Calculated properties

Compound  Space group  Method  Volume per atom [A^3/atom]  observed
Zr8N7  C2/m  r²SCAN  12.9  -
LiMg2AlSe4  I-42m  HSE06  24.9  -
Ba4Al6O13  C2  r²SCAN  16.6  -
ZrTe3  Cmcm  r2SCAN+D4  28.6  ZrTe3 (P21/m): volume 28.95 Å³/atom (293 K, diffraction)